At the DFT (r2SCAN) level, TiFeCuAl (space group F-43m) shows a calculated energy band gap of 0.00 eV. At the hybrid DFT (HSE06) level, a (100)-oriented surface of W$_7$Ag (space group Cmmm) (d$_{slab}$ = 6.3 Å) shows a calculated energy band gap of 0.00 eV. Experiment gives bulk YZnAsO (P4/nmm) a band gap of 1.9 eV (optical). At the DFT (r2SCAN) level, a (11$\bar{2}$0)-oriented surface of YZnAsO (space group R$\bar{3}$m) (d$_{slab}$ = 3.9 Å) shows a calculated energy band gap of 1.88 eV. At the hybrid DFT (HSE06) level, a (101)-oriented surface of V$_2$MoO$_6$ (space group P4$_2$/mnm) (d$_{slab}$ = 8.1 Å) shows a calculated energy band gap of 0.42 eV. At the MS-B86bl level, L21 TiPd$_2$In shows a calculated energy band gap of 0.00 eV. At the optPBE-vdW level, a (100)-oriented surface of Pd$_5$Cu$_2$Sb (space group I4/mmm) (d$_{slab}$ = 10.1 Å) shows a calculated energy band gap of 0.00 eV. At the hybrid DFT (HSE06) level, CrW$_5$Pt$_2$ (space group P$\bar{4}$m2) shows a calculated energy band gap of 0.00 eV. At the B1WC level, Cu$_2$MgSnSTe$_3$ (space group Cm) shows a calculated energy band gap of 1.08 eV. According to DFT (r2SCAN), Mg3Hg2Se5 (space group I-4m2) has a calculated energy band gap of 0.98 eV. At the DFT (LDA) level, SrSnF$_6$ (space group Immm) shows a calculated energy band gap of 5.55 eV. At the HSEsol level, a (010)-oriented surface of Cd$_3$Hg$_2$Se$_2$Te$_3$ (space group Cm) (d$_{slab}$ = 6.7 Å) shows a calculated energy band gap of 1.80 eV. According to hybrid DFT (HSE06), the (10-10) surface of Zr3RuZn2 (space group P-3m1) (8.0 Å film) has a calculated energy band gap of 0.00 eV. At the GW (G₀W₀@r2SCAN) level, Cu3AgGa2Al2Te8 (space group C2) shows a calculated energy band gap of 0.91 eV. At the WC level, a (010)-oriented surface of Ag$_2$ClBr (space group Fmm2) (d$_{slab}$ = 11.8 Å) shows a calculated energy band gap of 1.67 eV. At the hybrid DFT (HSE06) level, a (010)-oriented surface of potassium tribromide (space group P$\bar{1}$) (d$_{slab}$ = 12.3 Å) shows a calculated energy band gap of 1.83 eV. According to MS-B86bl, the (001) surface of FePt2 (space group I4/mmm) (11.3 Å film) has a calculated energy band gap of 0.00 eV. At the hybrid DFT (HSE06) level, a (110)-oriented surface of tantalum diarsenide (space group I4/mmm) (d$_{slab}$ = 9.6 Å) shows a calculated energy band gap of 0.00 eV. At the hybrid DFT (HSE06) level, the (110) surface of W2MoGe2Si4 (space group I4mm) (9.1 Å film) shows a calculated energy band gap of 0.00 eV. According to hybrid DFT (HSE06), the (001) surface of Ti3MoC3 (space group Cmcm) (10.7 Å film) has a calculated energy band gap of 0.00 eV. At the HISS level, a (010)-oriented surface of Sn$_2$Ge$_3$Te$_5$ (space group Cm) (d$_{slab}$ = 8.5 Å) shows a calculated energy band gap of 0.97 eV. At the hybrid DFT (HSE06) level, a sheet of CoSbS3 (space group C2/m) (1 layer) (remark: doubtful: the gap is so narrow that the bands may be crossed or inverted) shows a calculated energy band gap of 0.14 eV. At the r2SCAN+SOC level, a (010)-oriented surface of CsRbTlSb (space group Imm2) (d$_{slab}$ = 6.2 Å) shows a calculated energy band gap of 0.40 eV. At the HISS level, the (001) surface of RhSn4 (space group I41/acd) (5.8 Å film) shows a calculated energy band gap of 0.00 eV. At the HISS level, a (100)-oriented surface of MoPt$_4$ (space group I4/m) (d$_{slab}$ = 15.5 Å) shows a calculated energy band gap of 0.00 eV. At the hybrid DFT (HSE06) level, the (11-20) surface of ZrCuGa (space group P-6m2) (4.1 Å film) shows a calculated energy band gap of 0.00 eV. According to DFT (r2SCAN), WAs (space group Cmcm) has a calculated energy band gap of 0.00 eV. At the hybrid DFT (HSE06) level, CoPt$_3$Cu$_4$ (space group P$\bar{1}$) shows a calculated energy band gap of 0.00 eV. According to MS1, the (11-20) surface of NaAg2TlSe2 (space group P-3m1) (8.9 Å film) has a calculated energy band gap of 0.92 eV. At the DFT (r2SCAN) level, a (110)-oriented surface of Sc$_2$IrCo (space group Fm$\bar{3}$m) (d$_{slab}$ = 4.4 Å) shows a calculated energy band gap of 0.00 eV. According to DFT (r2SCAN), a (100)-oriented surface of strontium trisulfide (space group P$\bar{4}$2$_1$m) (d$_{slab}$ = 16.6 Å) has a calculated energy band gap of 1.62 eV. At the DFT (PBEsol) level, WMn$_2$Si (space group Fm$\bar{3}$m) shows a calculated energy band gap of 0.00 eV. According to hybrid DFT (HSE06), a (11$\bar{2}$0)-oriented surface of FrCrSe$_2$ (space group R$\bar{3}$m) (d$_{slab}$ = 3.9 Å) has a calculated energy band gap of 0.00 eV.